DFT results

orthorhombic ordered In0.5Al0.5As0.5Sb0.5 (Pmm2)
functional: revPBE+D3(BJ)
V/N: 28.0 Å³ per atom

WO3 (Pm-3m), +2% uniaxial strain along [001]
functional: PBE
remark: without LO-TO splitting
highest optical phonon frequency at Γ: 545 1/cm

CsCl-type RbI (Pm-3m), +2% biaxial strain in the (001) plane
functional: PET-MAD-S 1.6+D3(BJ) (machine-learned potential)
remark: without LO-TO splitting
highest optical phonon frequency at Γ: 63 1/cm
measured: RbI (Fm-3m): highest zone-centre phonon 76 cm⁻¹ (film, far-infrared transmission)

orthorhombic VOCl (Pmmn)
functional: rVV10
magnetic moment per atom: 0.67 μB/atom

Ni2GaBi (Pmc21), -2.4% uniaxial strain along [001]
functional: PBEsol
maximum first-shell Bi–neighbour separation r_max: 2.668 Å
mean transverse normal strain: 1.011 %

Cs2NaAlCl6 (Fm-3m)
functional: PBE
V/N: 28.4 Å³ per atom

hexagonal Ni3V2Sb4 (P6_3/mmc)
functional: PBE
magnetic moment per atom: 0.00 μB/atom

tetragonal ordered Hf0.5Ti0.5O2 (I4_1/a)
functional: SevenNet-0 (machine-learned potential)
V/N: 10.7 Å³ per atom

zinc-blende InP, -4.5% (001) biaxial strain, out-of-plane dimension fixed
functional: HSE06@PBE
theoretical band gap: 1.60 eV
measured: unstrained InP (sphalerite, F-43m): band gap 1.35 eV (at Γ)

tetragonal AgCuIn (I4mm)
functional: PBEsol
DOS near E_F (about ±0.2 eV): 0.249 states/eV per atom
Fermi velocity averaged over the Fermi surface: 11.84 10⁵ m/s

tetragonal K2CuV2O7 (P-42_1m)
functional: PBE+U
V/N: 17.7 Å³ per atom

tetra-auricupride (AuCu)
functional: EAM (force field)
remark: doubtful: it relaxed to a cell whose proportions differ from the given one's by over 8%; without LO-TO splitting
highest optical phonon frequency at Γ: 196 1/cm

monoclinic Ga6PAs2Sb3 (Pm), uniaxially strained by +1.5% along [001], zero transverse strain
functional: PBE
elastic strain energy: 1.715 meV per atom
σ_uniaxial (tensile > 0): 1.533 GPa

hexagonal Ag2Cd (P6_3/mmc)
functional: PET-MAD-S 1.6 (machine-learned potential)
V/N: 19.4 Å³ per atom

FeSi-type OsSi (P213)
functional: PET-OMat-S (machine-learned potential)
V/N: 13.8 Å³ per atom
measured: volume 13.22 Å³/atom (diffraction)

hexagonal TaSe2 (P6_3/mmc)
functional: rev-vdW-DF2
V/N: 22.5 Å³ per atom
measured: volume 21.58 Å³/atom (diffraction)